La3YIn4S12 (Pm) | GGA-PBEsol | volume: 22.4 Å³ per atom
Sn2S3Se (Ima2), -3% biaxial strain in the (001) plane | GGA-PBEsol | volume: 22.9 Å³ per atom
TiPd₂ (#139) | AM05 | volume: 14.9 Å³ per atom
Y₂ScInN₄ (#65), (001)-plane biaxial strain: -2.4% | GGA-PBEsol | volume: 12.7 Å³ per atom
AsF4 (P1), at 4.5 GPa | MACE-MPA-0+D3(BJ) (machine-learned potential) | volume: 12.7 Å³ per atom
YN (#194) | r²SCAN | volume: 17.2 Å³ per atom [experiment: YN (Fm-3m): volume = 14.50 Å³/atom (diffraction)]
BaSrCa₂P₂O (#107), [001] axis strained uniaxially by -0.5% | r²SCAN | volume: 24.6 Å³ per atom
YHBr₂ (#194) | r2SCAN+D3(BJ) | volume: 22.1 Å³ per atom
In₄AsN₂P (#8) | PET-MAD-S 1.6 (machine-learned potential) | volume: 20.7 Å³ per atom
CaMg2Hg2 (I4/mmm) | PET-MAD-S 1.6 (machine-learned potential) | volume: 24.8 Å³ per atom
RuNiCuGa (F-43m) | HSE | volume: 12.3 Å³ per atom
Tl₃SbS₃ (#8) | GGA-PBEsol | volume: 32.3 Å³ per atom
ScPd₂Zn₃ (#99) | GGA-PBEsol | volume: 15.1 Å³ per atom
Ag₂Al (#225) | r2SCAN-L | volume: 19.3 Å³ per atom
LaNi₄Zn (#65) | LDA | volume: 13.7 Å³ per atom
Rb₂H₂Te (#15), (100)-plane biaxial strain: -0.8% | r2SCAN+D3(BJ)-ATM | volume: 30.6 Å³ per atom
SnGeSi₄ (#119), (001)-plane biaxial strain: -2.25% | r²SCAN | volume: 22.0 Å³ per atom
HfZrAg (#107) | r²SCAN | volume: 20.9 Å³ per atom
Ge₂Si (#156), (0001)-plane biaxial strain: -0.75% | Tersoff (force field) | volume: 21.5 Å³ per atom
In₃AlSb₃As (#8), [100] axis strained uniaxially by -1% | r²SCAN | volume: 31.7 Å³ per atom
NaCdIrH6 (F-43m) | PET-OMat-S (machine-learned potential) | volume: 9.6 Å³ per atom
BSi₂As (#122), (001)-plane biaxial strain: +0.75% | GGA-PBEsol | volume: 16.3 Å³ per atom
PdCu₂Ga (#123) | LDA | volume: 12.5 Å³ per atom
Cd2Sn2P3Sb (C2), +1.5% biaxial strain in the (010) plane | PET-OMat-S (machine-learned potential) | volume: 28.9 Å³ per atom